Computed values

formula  system  experiment  functional  average volume per atom [Å3/atom]
A15 GaMo₃  ε_biax = +2% in the (001) plane  unstrained GaMo3 (Pm-3n): volume 15.05 Å³/atom (35 K, diffraction)  PET-MAD-S 1.6 (machine-learned potential)  15.6